{"compound": "Pb3(B3O7)(NO3)", "space_group": "Pnma", "measured": "a = 10.348, b = 7.891, c = 11.212 Å (293 K, diffraction, on the paper's own axes)", "method": "HSE06+D3", "a-axis lattice constant [Å]": 10.285, "cell length b [Å]": 7.926, "lattice constant c [Å]": 11.060}
{"compound": "Heusler Ni2HfAl", "space_group": "Fm-3m", "measured": "formation enthalpy = -232.8 kJ/mol, or -0.6032 eV/atom (high-temperature direct synthesis calorimetry)", "method": "PET-OMat (a learned potential that was trained on PBE), at its own relaxed structure and not DFT's", "ΔE_f [eV atom⁻¹]": -0.6}
{"compound": "Zn2GeO4", "space_group": "R-3", "method": "PBE+D3", "ΔE_f [eV atom⁻¹]": -1.6}
{"compound": "B2 LaAg", "measured": "bulk modulus = 48.9 GPa (270 K, from measured elastic constants)", "method": "revTPSS", "bulk modulus B_0 [GPa]": 56}
{"compound": "α-SeO2", "measured": "volume = 14.65 Å³/atom (173 K, diffraction)", "method": "revPBE+D3", "volume [Å3/atom]": 15}
{"compound": "Ba4B11O20F", "space_group": "No. 36", "method": "HSE06", "theoretical electronic band gap [eV]": 6.7}
{"compound": "CaFe2O4-type SrIn2O4", "system": "single point on the r2SCAN geometry", "measured": "band gap = 3.8 eV (orthorhombic, powder, UV-vis diffuse reflectance)", "method": "B3LYP", "theoretical electronic band gap [eV]": 3.8}
{"compound": "Al", "space_group": "Fm-3m", "measured": "longitudinal speed of sound = 6.4 km/s (isotropic material), transverse speed of sound = 3.04 km/s (polycrystal, 295 K), Debye temperature = 390 K (fcc, 298 K)", "method": "vdW-DF3-opt2", "sound velocity, longitudinal [km s⁻¹]": 6.47, "transverse speed of sound [km s⁻¹]": 3.22, "Θ_D [K]": 423}
{"compound": "rock-salt RbBr", "space_group": "Fm-3m", "measured": "longitudinal speed of sound = 2.587 km/s (NaCl structure, polycrystal, derived from elastic constants and density, VRH average), transverse speed of sound = 1.382 km/s (NaCl structure, polycrystal, derived from elastic constants and density, VRH average), Debye temperature = 130 K (calorimetric, fit at T near theta/2)", "method": "MS2", "sound velocity, longitudinal [km s⁻¹]": 2.64, "transverse speed of sound [km s⁻¹]": 1.45, "Θ_D [K]": 134}
{"compound": "Cu3Au-type PdAu3", "measured": "PdAu3 (alloy, Fm-3m): formation enthalpy = -32 kJ/mol (298 K, direct reaction calorimetry)", "method": "PET-OMATPES (a learned potential that was trained on r²SCAN), at its own relaxed structure and not DFT's", "ΔE_f [eV atom⁻¹]": -0.1}
{"compound": "InSb2S4Cl", "space_group": "C2/m", "measured": "a = 19.877, b = 3.852, c = 11.484 Å (293 K, X-ray diffraction, on the paper's own axes)", "method": "BLYP", "remark": "it relaxed far from the starting structure", "a-axis lattice constant [Å]": 22.641, "cell length b [Å]": 3.979, "lattice constant c [Å]": 14.102, "β angle [deg]": 125.81}
{"compound": "rock-salt PbTe", "measured": "volume = 33.90 Å³/atom (diffraction)", "method": "vdW-DF2", "volume [Å3/atom]": 39}
{"compound": "WOCl4", "space_group": "No. 79", "method": "MS2", "remark": "without LO-TO splitting", "highest phonon wavenumber at q = 0 (without LO–TO splitting) [cm^-1]": 831}
{"compound": "zinc-blende BeTe", "measured": "smallest direct gap = 4.1 eV (zinc blende, 300 K, optical reflection)", "method": "PBE0", "theoretical smallest direct band-gap energy E_g,dir [eV]": 5.15}
{"compound": "CdI2-type VCl2", "space_group": "P-3m1", "method": "rVV10", "m_spin(V) [μB]": 2.31}
{"compound": "Y3Fe5O12", "space_group": "No. 230", "measured": "volume = 11.84 Å³/atom (diffraction)", "method": "PBE+U", "volume [Å3/atom]": 12}
{"compound": "dwornikite (NiSO4·H2O)", "method": "r²SCAN+rVV10", "remark": "in its own antiferromagnetic order", "net magnetic moment μ [μ_B/atom]": 0.0}
{"compound": "La3CuO2S3", "space_group": "No. 62", "measured": "volume = 19.20 Å³/atom (diffraction)", "method": "HSEsol", "volume [Å3/atom]": 19}
{"compound": "1T-TiSe2", "measured": "band gap = 0.08 eV (1T, normal (undistorted) phase, single crystal, ARPES)", "method": "LAK", "theoretical electronic band gap [eV]": 0.0}
{"compound": "orthoferrite TbFeO3", "measured": "formation enthalpy = -1384 kJ/mol (compiled experimental thermochemistry)", "method": "revPBE+D3", "ΔE_f [eV atom⁻¹]": -2.4}
{"compound": "Be4B", "space_group": "No. 129", "measured": "bulk modulus = 123 GPa (298 K, adiabatic)", "method": "HSEsol", "bulk modulus B_0 [GPa]": 143}
{"compound": "ZnTe", "measured": "zone-centre TO phonon = 177 cm⁻¹ (sphalerite)", "method": "PET-OMat, harmonic, on a structure that the potential relaxed and DFT didn't", "TO phonon wavenumber at the Brillouin zone centre [cm^-1]": 167}
{"compound": "RuGa2", "space_group": "Fddd", "measured": "a = 8.19, c = 8.712 Å (orthorhombic TiSi2 type, ceramic, powder XRD, on the paper's own axes)", "method": "r²SCAN+D3", "a-axis lattice constant [Å]": 4.703, "cell length b [Å]": 8.134, "lattice constant c [Å]": 8.655}
{"compound": "Cs4Ge(P2Se6)2", "space_group": "No. 29", "method": "r²SCAN0", "ΔE_f [eV atom⁻¹]": -0.7}
{"compound": "hexagonal close-packed Y", "measured": "a = 3.648, c = 5.732 Å (α-Y, Mg type)", "method": "LDA", "a-axis lattice constant [Å]": 3.541, "lattice constant c [Å]": 5.511}
{"compound": "rock-salt NdN", "method": "optB86b-vdW", "remark": "4f levels left out", "theoretical electronic band gap [eV]": 0.0}
{"compound": "AlBr3", "space_group": "No. 14", "measured": "formation enthalpy = -511.28 kJ/mol (single crystal, 298.15 K, calorimetry)", "method": "rVV10", "ΔE_f [eV atom⁻¹]": -1.1}
{"compound": "Heusler Co2TiGa", "measured": "formation enthalpy = -217 kJ/mol (give or take 0.027, at 298 K, by direct synthesis calorimetry)", "method": "PBE", "ΔE_f [eV atom⁻¹]": -0.5}
{"compound": "CeSn3", "space_group": "No. 221", "method": "r2SCAN", "energy required to separate the solid into free neutral atoms [eV atom⁻¹]": 3.95}
{"compound": "TlCl", "space_group": "No. 221", "system": "r2SCAN+rVV10 optimized structure", "measured": "bulk modulus = 23.6 GPa (cubic, single crystal, 293 K, from single-crystal elastic constants)", "method": "RPA", "bulk modulus B_0 [GPa]": 29}
{"compound": "Hg3AsS4Br", "space_group": "No. 186", "measured": "optical gap = 2.43 eV (taken as an indirect gap, at room temperature, from a Tauc plot of absorption, on a single crystal)", "method": "HSE06, corrected for spin-orbit coupling", "theoretical electronic band gap [eV]": 2.5}
{"compound": "beryllonite (NaBePO4)", "space_group": "No. 14", "system": "r2SCAN+rVV10 optimized structure", "measured": "refractive index = 1.558 (beryllonite, at 589 nm, single listed index), size of the birefringence = 0.009 (beryllonite, single crystal, at 589 nm)", "method": "r2SCAN", "remark": "of the electrons alone, at long wavelengths", "real part of the refractive index": 1.56, "Δn": 0.0104}